DFT results

Formula; Space group; System; Theory; Remark; Result; expt.
tetragonal potassium azide; -; uniaxially strained by -3% along [100], zero transverse strain; r2SCAN; without LO-TO splitting; maximum zone-center phonon frequency (no LO-TO splitting) 2117 cm^-1; unstrained KN3 (I4/mcm): highest zone-centre phonon = 2002 cm⁻¹ (infrared)
SrAu2Si2; I4/mmm; -; rSCAN; doubtful: it includes the strain energy of another functional's geometry; ΔH_f -0.50 eV/atom; -